Computed values

## gurimite (Ba3V2O8), under biaxial strain of -2% in the (0001) plane
PET-OMat-S (machine-learned potential) results
cell volume per atom: 16 A^3/atom
observed: unstrained Ba3V2O8 (R-3m): volume 15.79 Å³/atom (diffraction)

## InGa2Al3P6 [P3m1]
PET-OMat-S (machine-learned potential) results
cell volume per atom: 22 A^3/atom

## MnCo2B4 [Immm], moments aligned ↑↑↓↓
PBEsol results
a: 2.899 Å
b lattice parameter: 2.950 Å
cell parameter along the c axis: 12.21 Å
crystal density: 6.870 g/cm³
average nearest-neighbour interatomic distance: 1.886 Å

## RhSb2 [P21/c], -2.4% strain applied along the [100] axis
PBEsol+DMFT results
largest local d moment surviving at long times in the paramagnet: 0.000 Bohr magnetons
instantaneous d-shell moment (maximum over sites): 1.143 Bohr magnetons
mass enhancement factor: 1.034

## Ti2NbSb [Ama2], -0.75% biaxial strain in the (001) plane
LAK results
calculated band-gap energy: 0.0 eV

## Ti6IrBi [Pm-3], under an applied pressure of 3 GPa
HISS results
calculated band-gap energy: 0.0 eV

## hcp Ar, under an applied pressure of 2 GPa
HSE06+D3 results
calculated lowest direct band-gap energy E_dir: 10.60 eV
direction-averaged hole mass mh (harmonic mean): 2.145 mₑ
observed: Ar (fcc, Fm-3m) at ambient pressure: band gap 14.2 eV

## K3SiTe3 [C2/m]
PBEsol results
bulk elastic modulus: 16 GPa